Compound & Symmetry & Case & Theory & Result & experimental value \\
\hline
TcP & P6$_3$/mmc & - & r2SCAN & magnetic moment 0.0 μB/atom & - \\
Si(OH)$_2$F$_2$ & P2$_1$/c & gap: G0W0 & the Bethe-Salpeter equation (on r²SCAN's bands) & BSE-calculated electron–hole binding energy of the lowest-lying spin-singlet exciton 1.167 eV; energy offset ΔE of the lowest optically bright exciton from the lowest singlet state 0.000 meV; energy difference ΔE between the first non-dark singlet state and the lowest singlet state 0.000 meV; total oscillator strength f$_{tot}$ of the first bright exciton 0.23 per nm³; oscillator strength of the first bright exciton along its strongest polarization direction 0.7 per nm³; E(S$_1$) − E(T$_1$) 307.7 meV & - \\
KAg2Sn2 & I4/mmm & wavelength: 633, thickness: 10 & PBEsol & reflectance difference between polarizations at 633 nm 16 points; CIELAB a* − b* 14 & - \\
HfTiRe$_2$ & Fm-3m & - & PBE, from the Fermi surface & mean free-carrier plasma frequency ω$_{pl}$ 7.31 eV & - \\
Ag$_8$O$_3$ & P-3m1 & - & HSE06 with spin-orbit coupling & HSE06+SOC band gap 0.00 eV; topologically nontrivial band gap calculated with HSE06 0.00 eV & - \\
Be$_4$SbI$_5$ & Pmm2 & - & r²SCAN+rVV10 & calculated Kane energy parameter of the lowest vertical band-to-band transition 0.00 eV & - \\
K$_2$CaBeF$_6$ & Fm-3m & - & r²SCAN, of the electrons alone, at long wavelengths & RI 1.464; birefringence magnitude 0.000 & - \\
NaYCu$_2$O$_4$ & P4/mmm & - & HSE06 & calculated electronic band gap 2.5 eV & - \\
GdMo2Al4 & I4/mmm & - & r2SCAN & density ρ 6.26 g/cm³; energy relative to competing phases 27 meV per atom; energy of cohesion 4.63 eV/atom; total density of states (TDOS) at E$_F$ 0.49 per eV per atom & - \\
La$_2$Th & P6$_3$mc & - & PBEsol & ω$_{log}$ 7.5 meV; London penetration depth λ$_L$ in the clean limit 74 nm; superconducting coherence length in the clean limit 29 nm; superconducting gap variation over the Fermi surface 20 %; twice the first moment of the Eliashberg function α²F(ω) 80 meV² & - \\
HfIr2B2C & I4/mmm & - & LDA & 1/α at 30.4 nm (TDDFT) 7.9 nm; 1/α at 58.4 nm (TDDFT) 6.1 nm; TDDFT reflectance at 30.4 nm 4.42 %; TDDFT reflectance at 58.4 nm 26.9 % & - \\
famatinite Cu3SbS4 & I-42m & - & HSE06 & formation energy per atom -0.3 eV/atom & formation enthalpy -248 kJ/mol (powder, 298 K, EMF) \\
BaZnSb$_2$ & P2$_1$/m & - & r²SCAN+rVV10 & plasmonic FOM (−Re ε/Im ε) at 1550 nm 0.00; optical reflectivity at a wavelength of 1550 nm 45 %; visible light transmission (VLT) at 10 nm film thickness 38 %; reflectance difference between polarizations at 1550 nm 35 points & - \\
HP3-SiS$_2$ & - & - & PBEsol & formation energy per atom -0.7 eV/atom & SiS2 (Ibam): formation enthalpy -250.6 kJ/mol (298 K) \\
NiCuSb & P63/mmc & - & r2SCAN & formation energy per atom 0.2 eV/atom & - \\
RbSbCl$_6$ & R-3 & - & r²SCAN+rVV10 & density ρ 3.18 g/cm³; energy relative to competing phases 14 meV per atom; energy of cohesion 2.79 eV/atom & - \\
RbSbF4 & P21/m & - & r2SCAN & formation energy per atom -2.7 eV/atom & - \\
CdMoTeO$_6$ & P-42$_1$m & - & r²SCAN+rVV10 & formation energy per atom -1.7 eV/atom & - \\
C40 NbSi2 & P6222 & - & r²SCAN+rVV10, for the best-conducting or the mean polarisation & lowest plasmon energy (best-conducting or mean polarization) 20.66 eV & - \\
K$_2$TiH$_6$ & P-62m & - & r2SCAN & formation energy per atom -0.3 eV/atom & - \\
CsNbW$_2$O$_9$ & Cmm2 & - & HSE06 & magnetic moment 0.0 μB/atom & - \\
NaAgS & Cmcm & - & a learned potential, Reuss's bound at 300 K, on a structure that the potential relaxed and DFT didn't & bulk modulus in the Reuss approximation at 300 K computed with a machine-learned force field 23.2 GPa & - \\
Mg5Zn3Ta4O18 & P3 & no spin & r²SCAN+rVV10 & density ρ 6.86 g/cm³; energy of cohesion 6.14 eV/atom & - \\
Na$_2$Au$_8$InAl$_7$ & P1 & - & r2SCAN & lowest optical phonon frequency 36 cm⁻¹; maximum phonon frequency ω$_{max}$ at the Gamma point (no NAC) 378 cm⁻¹; ν(Na) for oscillation in unison with its own images 80 cm⁻¹ & - \\